formula	symmetry	system	measured	theory	remark	result
hexagonal W3MoSe8 (tungsten molybdenum selenide)	P-6m2, #187	+1.5% uniaxial strain along [1-100]	-	GFN1-xTB (tight binding)	-	V/N 19.2 Å³/atom
tetragonal Nb4N5 (niobium nitride)	I4/m, #87	-	a = 6.873, c = 4.298 Å (diffraction)	PBEsol	-	mass density 7.398 g/cc; mean nearest-neighbour distance 2.100 Å; a-axis lattice constant 6.821 Å; lattice parameter c 4.261 Å; mean Nb-site bond distance (CN = 6) 2.148 Å
wurtzite AlN	P63mc	-2.4% biaxial strain in the (10-10) plane	-	r2SCAN+D3(BJ)	-	hole effective mass (harmonic mean over directions) 0.694 m_e; strain-induced change in total energy 16.27 meV per atom; direction-averaged in-plane stress σ_ip (positive for tension) -10.73 GPa
hcp Co	P63/mmc	+2.4% biaxial strain in the (0001) plane	-	r²SCAN	doubtful: the result may have an error that comes from the set-up or the analysis	softest optical mode frequency at q = 0 (negative if unstable) -224.6 cm-1
rhombohedral Pb4SSe2Te	R3m, #160	-1% biaxial strain in the (0001) plane	-	PET-OMat-S (machine-learned potential)	-	V/N 30.3 Å³/atom
o-hafnium(IV) oxide	Pca21, #29	+1% uniaxial strain along [100]	HfO2 (orthorhombic ferroelectric, Pca21): static permittivity 30 (approximate value, polycrystalline film)	PBEsol	-	static dielectric constant κ 21.7
monoclinic PdNiGeSi	Pm, #6	-	-	PBE	doubtful: it includes the strain energy of another functional's geometry	formation energy per atom -0.40 eV atom⁻¹
C14 TiFe2	-	-	-	r²SCAN	doubtful	net spin moment 1.05 μB/atom
orthorhombic Ni2GeSi	Pmm2, #25	-	-	PBE	-	electronic density of states near the Fermi level (within about 0.2 eV) 0.322 states/eV per atom; Fermi velocity averaged over the Fermi surface 5.710 10⁵ m/s
orthorhombic CaTaNb2O6 (calcium tantalum niobium oxide)	Amm2, #38	-	-	LDA	-	electronic density of states near the Fermi level (within about 0.2 eV) 0.298 states/eV per atom
cubic Mg3CTe	Pm-3m, #221	+2.4% biaxial strain in the (001) plane, other dimensions held	-	SevenNet-l3i5 (machine-learned potential)	-	strain-induced change in total energy 11.19 meV per atom; direction-averaged in-plane stress σ_ip (positive for tension) 3.912 GPa
rhombohedral Zn2InSc3O8 (zinc indium scandium oxide)	R-3m, #166	-	-	PBEsol	doubtful	hole effective mass (harmonic mean over directions) 1.602 m_e
monoclinic Y2Ga3AlN6 (yttrium gallium aluminum nitride)	Cm, #8	-	-	HSE06	-	calculated band gap 2.79 eV
CdHg4S5	R3m	-	-	PBEsol	-	mass density 7.046 g/cc; mean nearest-neighbour distance 2.541 Å; a-axis lattice constant 4.157 Å; lattice parameter c 50.78 Å; mean Hg-site bond distance (CN = 4) 2.547 Å
orthorhombic Pb2TiRuO6 (lead titanium ruthenium oxide)	Pmm2, #25	-	-	PBE	-	a-axis lattice constant 3.955 Å; b-axis length 8.020 Å; lattice parameter c 3.992 Å; mass density 8.647 g/cc; mean nearest-neighbour distance 2.067 Å; shortest Pb–X distance (X in the first shell) 2.568 Å
YIn2N3	P-3m1	-	-	PBE	without LO-TO splitting	maximum zone-center phonon frequency (no LO-TO splitting) 546 cm-1
trigonal HgZn3Te4 (mercury zinc telluride)	P3m1, #156	-	-	r²SCAN	-	V/N 30.2 Å³/atom
beta-elemental tin	-	-	-	PBE	-	resistivity–mean free path product in the basal plane 7.909 10⁻¹⁶ Ω m²; c-axis resistivity–mean free path product 9.652 10⁻¹⁶ Ω m²
tetragonal GST-124	I-4m2, #119	-	-	PBEsol	-	V/N 30.7 Å³/atom
trigonal Ga4Se3S	P3m1, #156	-	Ga4Se3S (alloy, P-6m2): highest zone-centre phonon 324.9 cm⁻¹ (300 K, Raman scattering)	MACE-MPA-0+D3(BJ) (machine-learned potential)	without LO-TO splitting	maximum zone-center phonon frequency (no LO-TO splitting) 314 cm-1
tetragonal TaNbSe8 (tantalum niobium selenide)	P422, #89	-0.75% biaxial strain in the (001) plane	-	PBE	-	V/N 22.9 Å³/atom
monoclinic silicon(IV) oxide	Cc, #9	-	SiO2 (phase not stated): electronic permittivity 2.37	PBE+D2	-	mean high-frequency relative permittivity 2.190
monoclinic SnCSi2O8	C2, #5	-1.5% biaxial strain in the (010) plane	-	HSE06@PBE	-	calculated direct gap E_g,dir 4.769 eV
monoclinic magnesium metagermanate	Cm, #8	+1% uniaxial strain along [100], other dimensions held	-	PBEsol	-	strain-induced change in total energy 0.362 meV per atom; applied uniaxial stress (σ > 0 for tension) 1.526 GPa